ScZn3GaO6 (R3m)
functional: r2SCAN+D3(BJ)
volume: 11 Å³/atom

PdNi5 (P-6m2)
functional: DFT (PBEsol)
volume: 11 Å³/atom

IrPb (Cmcm, orthorhombic)
functional: HSEsol+SOC
volume: 20 Å³/atom
measured: IrPb (P63/mmc): volume = 19.21 Å³/atom (diffraction)

Cd₃S₂Se (Pmn2₁, orthorhombic)
functional: DFT-LDA
volume: 25 Å³/atom

Al₃As₃In₂P₂ (Imm2, orthorhombic), at 6 GPa
functional: DFT (PBEsol)
volume: 22 Å³/atom

ilmenite-type LiNbO3 (R-3), +1% biaxial strain in the (0001) plane
functional: DFT (r2SCAN)
volume: 11 Å³/atom
measured: unstrained LiNbO3 (R-3): volume = 11.26 Å³/atom (diffraction)

AcCuSO6 (P312)
functional: SevenNet-l3i5+D3(BJ) (machine-learned potential)
volume: 12 Å³/atom

Sn5GeSi4C2 (Cm), +1% biaxial strain in the (001) plane
functional: DFT (PBEsol)
volume: 22 Å³/atom

RbNiSe2 (I-4m2)
functional: DFT (PBEsol)
volume: 25 Å³/atom

wurtzite MgSe (P63mc), +1.5% uniaxial strain along [11-20]
functional: DFT-LDA
volume: 25 Å³/atom

Br₂Li₄NNa (R-3m, rhombohedral)
functional: DFT (r2SCAN)
volume: 16 Å³/atom

B₃GaP₄ (P3m1, trigonal)
functional: SevenNet-0 (machine-learned potential)
volume: 13 Å³/atom

FeV₃ (Pm-3n, cubic)
functional: AM05
volume: 12 Å³/atom

BiSbSc₂Ti₂ (I4mm, tetragonal)
functional: TM
volume: 21 Å³/atom

HfNiRh₂ (P4/mmm, tetragonal)
functional: HSE12
volume: 14 Å³/atom

K2PdCl4 (P4/mmm)
functional: PET-MAD-S 1.6+D3(BJ) (machine-learned potential)
volume: 28 Å³/atom
measured: volume = 28.77 Å³/atom (diffraction)

ordered Mg₀.₅Hg₀.₅O (R-3m, rhombohedral)
functional: DFT (PBEsol)
volume: 13 Å³/atom

CoNiSi₂Zr (I-4m2, tetragonal), +1% uniaxial strain along [001]
functional: OFR2
volume: 13 Å³/atom

Ni2AuSn2 (P3m1), at 3 GPa
functional: MACE-MPA-0 (machine-learned potential)
volume: 17 Å³/atom

Co₄NiPdSc₆ (I4/mmm, tetragonal)
functional: r2SCAN+rVV10
volume: 16 Å³/atom

BaCuSb (P-6m2, hexagonal)
functional: rSCAN
volume: 29 Å³/atom

AgAu₂Zn (P4/mmm, tetragonal)
functional: MS-B86bl
volume: 16 Å³/atom

AlGa₃In₂NP₅ (Cm, monoclinic)
functional: GFN1-xTB (tight binding)
volume: 22 Å³/atom

CN₃Ta₂W₂ (Pmm2, orthorhombic)
functional: DFT (r2SCAN)
volume: 11 Å³/atom